According to PBEsol, Mg3CTe (Pm-3m) (-2.4% biaxial strain in the (001) plane) has a density of 4.109 g/cm³, a mean distance to the nearest neighbour of 2.375 Å, a shortest distance from Mg to its first shell of neighbours of 2.176 Å, a longest distance from Mg to its first shell of neighbours of 2.267 Å and a strain normal to the (001) plane of 1.656 %.
According to PET-OMat-S (machine-learned potential), PrFeS3 (Pm-3m) (remark: without LO-TO splitting) has a top optical phonon of 344 cm⁻¹.
According to PBE, Ge5Si3 (P3m1) (-1% uniaxial strain along [11-20]) has a volume of 22.4 Å³ per atom.
At the MACE-MPA-0 (machine-learned potential) level, TaNbCN (P4/mmm) shows a bulk modulus of 335 GPa.
In experiments on TaSe2 (phase not stated), the bulk modulus is 44 GPa. At the optB88-vdW level, TaSe2 (Pa-3) shows a bulk modulus of 106 GPa.
According to PBEsol, BaCaSn2O6 (P4/mmm) (remark: doubtful) has a hole mass (harmonic mean over directions) of 0.985 m_e.
According to PBE, FePt2Ni4 (R-3m) (-2.4% biaxial strain in the (0001) plane, other dimensions held) has a density of states within about 0.2 eV of the Fermi level of 1.295 states/eV per atom, a spin polarisation near the Fermi level of -70.97 %, a largest spin moment on one atom of 2.824 μB, an energy relative to the unstrained cell of 24.66 meV/atom and a mean in-plane stress, positive in tension of -14.01 GPa.
In experiments on MgO (Fm-3m), the volume is 9.34 Å³/atom (diffraction). According to PBE+D3(BJ), wurtzite magnesium oxide has a volume of 11.9 Å³ per atom.
According to PBEsol, ordered CsPbCl1.5I1.5 (Pmm2) (at 0.5 GPa) has a mean electron mass of 0.25 electron masses.
According to rev-vdW-DF2, GeBi2Sb2Te7 (P3m1) (+0.5% biaxial strain in the (0001) plane) has a strain normal to the (0001) plane of -0.560 %.
At the r2SCAN level, Ba3TaTi2O9 (P4/mmm) (+1% biaxial strain in the (001) plane) shows a volume of 13.4 Å³ per atom.
At the MACE-MPA-0 (machine-learned potential) level, ordered Mg0.5Cd0.25Zn0.25O (P4/mmm) shows a volume of 11.0 Å³ per atom.